PBEsol predicts that Cr₄MnNiSe₈ (space group F4̄3m, No. 216) (remark: doubtful) has an electronic DOS in a window of about ±0.4 eV centered on the Fermi energy of 0.397 states/eV per atom, an electron spin polarization in an energy window around EF of 61.68 % and a maximum site-projected spin moment of 3.847 μB. PET-OMAD-S (machine-learned potential) gives ordered Ba₀.₅Ca₀.₅SnTe₂ (space group P2/m, No. 10) a lowest optical-branch frequency at the BZ center (negative for an imaginary mode) of 41.32 1/cm. HSE06 gives Cu₃Mo (space group Pmm2, No. 25) (remark: doubtful: it includes the strain energy of another functional's geometry) a formation energy from the elements of 0.37 eV/atom. PET-OMat-S (machine-learned potential) predicts that Mo₅Lu (space group P4/mmm, No. 123) (remark: without LO-TO splitting) has a maximum zone-center phonon frequency (no LO-TO splitting) of 245 1/cm. PBEsol predicts that Hg₅CdS₂Te₄ (space group P3m1, No. 156) has a lowest optical-branch frequency at the BZ center (negative for an imaginary mode) of 13.74 1/cm. MACE-MPA-0 (machine-learned potential) predicts that ordered Ba₀.₅Sr₀.₅Au₂O₂ (space group I4̄m2, No. 119) (remark: doubtful: the cell and its end members may not have kept one structure) has a ΔE_mix vs. I41/amd BaAu₂O₂ and I41/amd SrAu₂O₂ of 7.282 meV/atom. PBEsol predicts that PbCaBa₂S₄ (space group P2/m, No. 10) has a static dielectric constant κ of 19.1. optB88-vdW gives Sr₆SbAs₂Br₃ (space group C2/m, No. 12) a V/N of 34.3 Å³/atom. r2SCAN+rVV10 gives ordered WS₀.₅Te₀.₂₅Se₁.₂₅ (space group Cm, No. 8) a calculated electronic band gap of 0.86 eV. MS0 predicts that γ-tellurium(IV) oxide (-1.2% [100] uniaxial strain) has a calculated lowest direct bandgap of 3.447 eV. Experimentally, unstrained TeO2 (alpha-TeO2 (paratellurite), P41212) has a smallest direct gap of 3.79 eV (powder, diffuse reflectance spectroscopy). HSE06 predicts that In₃N₂P (space group P3m1, No. 156) (+2% [112̄0] uniaxial strain) has a calculated electronic band gap of 0.00 eV. PBEsol predicts that ZnLiSbO₄ (space group I4̄, No. 82) has a compression modulus of 45 GPa.